DFT results

ordered In₀.₅Ga₀.₅P₀.₆₂₅As₀.₃₇₅ [Cm]; SevenNet-l3i5 (machine-learned potential); volume per atom 24.7 Å3/atom
Pb3SnS2Se2 [Pmmm]; r²SCAN (remark: doubtful: so small a gap may close between the k-points); theoretical bandgap 0.08 eV
CHfTi [R3m], under biaxial strain of +1.5% in the (101̄0) plane; GGA-PBEsol; (101̄0) out-of-plane strain -0.763 %
melilite-type Ba₂Ge₂O₇Zn; r²SCAN; volume per atom 16.3 Å3/atom
TiSiO4 [F-43m]; MACE-MPA-0+D3(BJ) (machine-learned potential); Hill shear modulus 25.99 GPa; E_VRH 72.09 GPa; elastic stiffness constant C11 127.8 GPa; elastic stiffness constant C12 95.69 GPa; elastic stiffness constant C44 35.91 GPa; ν (Hill average) 0.387
LaAg3Si2 [P6/mmm]; MACE-MPA-0 (machine-learned potential); formation energy from the elements -0.12 eV per atom
TiO2(B) [C2/m], -1.6% biaxial strain in the (001) plane; GGA-PBE; unit cell dimension a 12.08 Å; lattice parameter b 3.699 Å; c 6.717 Å; density 3.689 g/cm³; mean NN distance 1.849 Å; d_min(O–first shell) 1.773 Å [measured: TiO2 (C2/m): a = 12.197, b = 3.754, c = 6.535 Å (on the paper's own axes); unstrained TiO2 (TiO2(B), monoclinic, C2/m): density 3.73 g/cm³]
ordered Sc₂Se₀.₅Te₂.₅ [Cm], external pressure of 4 GPa; rev-vdW-DF2; near-Fermi-level density of states (DOS, window half-width ≈ 0.2 eV) 0.089 states/eV per atom
GePdTi [P6̄2m], under biaxial strain of -1.5% in the (0001) plane; GGA-PBE; volume per atom 15.7 Å3/atom [measured: unstrained GePdTi (P-62m): volume 15.52 Å³/atom (293 K, diffraction)]
MnHfO3 [R3c]; GGA-PBE (remark: not the ground state); volume per atom 12.3 Å3/atom
AsGa₂N [Cm]; PET-OMAD-S (machine-learned potential); formation energy from the elements -0.28 eV per atom
EuFe₂Ge₂Mn₂ [Pmn2₁]; PBE+U; volume per atom 15.8 Å3/atom
ordered Zr₀.₅Ti₀.₅N [R3̄m], under biaxial strain of +2% in the (0001) plane; PET-OMat-S (machine-learned potential); strain energy 10.94 meV per atom; average in-plane stress (σxx + σyy)/2 (tensile > 0) 8.011 GPa
MoS₃SeSn [P3m1]; rVV10; unit cell dimension a 3.582 Å; c 11.88 Å; density 4.904 g/cm³; mean NN distance 2.560 Å; d_min(S–first shell) 2.503 Å; largest S–ligand distance in the first coordination shell 2.582 Å
Br₄CuSb [P2/m], external pressure of 2 GPa; DFT-LDA; largest Cu–ligand distance in the first coordination shell 2.567 Å; ΔV/V0 -4.766 %
GeO₄Sn₂Zn [Cm], external pressure of 2 GPa; rev-vdW-DF2; unit cell dimension a 4.917 Å; lattice parameter b 4.482 Å; c 10.79 Å; density 6.247 g/cm³; mean NN distance 2.021 Å; d_min(Sn–first shell) 2.099 Å
ordered AlP₀.₅As₀.₅ [Cm], ε = +1% along [100], all other strain components zero; MACE-MPA-0+D3(BJ) (machine-learned potential); strain energy 1.132 meV per atom; σ (uniaxial, tension positive) 1.685 GPa
Ga [Cmce]; GGA-PBE; volume per atom 20.7 Å3/atom [measured: volume 19.59 Å³/atom (diffraction)]
hexagonal close-packed Ru, external pressure of 6 GPa; EAM (force field); lowest zone-centre optic mode frequency (negative when imaginary) 149.1 1/cm
type-VIII clathrate Si, external pressure of 1 GPa; GGA-PBE; direction-averaged hole mass mh (harmonic mean) 0.414 m0 [measured: Si (Fd-3m) at ambient pressure: hole mass 0.52 m_e (density-of-states, heavy and light bands, split-off band excluded)]
cristobalite-type GeO₂ [P4₁2₁2], under biaxial strain of -2.4% in the (001) plane; DFT-LDA; strain energy 1.382 meV per atom; average in-plane stress (σxx + σyy)/2 (tensile > 0) -0.629 GPa
AsB₄N₃ [Pmm2]; PBE+D4; near-Fermi-level density of states (DOS, window half-width ≈ 0.2 eV) 0.051 states/eV per atom
wurtzite AlN, under biaxial strain of +1% in the (0001) plane; GGA-PBEsol (remark: without LO-TO splitting); top zone-centre optical mode 707 1/cm [measured: AlN (F-43m): highest zone-centre phonon 646 cm⁻¹ (film, infrared spectroscopic ellipsometry)]
zhangpeishanite (BaClF), external pressure of 1.5 GPa; GGA-PBE; volume per atom 23.4 Å3/atom [measured: BaClF (P4/nmm) at ambient pressure: volume 23.56 Å³/atom (diffraction)]
K2NaCrF6 [Fm-3m]; DFT-LDA; largest single-site spin moment (m_max) 2.367 Bohr magnetons
MoNbRu₂ [I4/mmm], under +5.4% shear between [001] and [110]; PET-MAD-S 1.6 (machine-learned potential); strain energy 5.712 meV per atom; shear stress τ 2.332 GPa
ordered TiSi₀.₅Ge₀.₅ [P2/m], under biaxial strain of +3% in the (001) plane; GGA-PBEsol; unit cell dimension a 2.909 Å; lattice parameter b 3.885 Å; c 5.554 Å; density 5.296 g/cm³; mean NN distance 2.637 Å; d_min(Si–first shell) 2.620 Å
ordered Zn₀.₅Cd₀.₅SnO₃ [Cm], under uniaxial strain of -2.25% in the [001] direction; GGA-PBE; electron effective mass 0.20 m0
Al2B2N3P [Cm]; HSE06@PBE; theoretical lowest direct bandgap 2.626 eV
ordered Sn₀.₇₅Si₀.₂₅O₂ [R3̄]; GGA-PBE (remark: doubtful); average electronic part of the relative permittivity 5.618; long-wavelength index of refraction (isotropic average) 2.370
InO₃Sc [R3c]; GGA-PBE; bulk modulus B0 162 GPa
Ge₂O₆SSe [Pm]; SevenNet-l3i5 (machine-learned potential) (remark: doubtful: it relaxed to a cell whose proportions differ from the given one's by over 8%); formation energy from the elements -1.01 eV per atom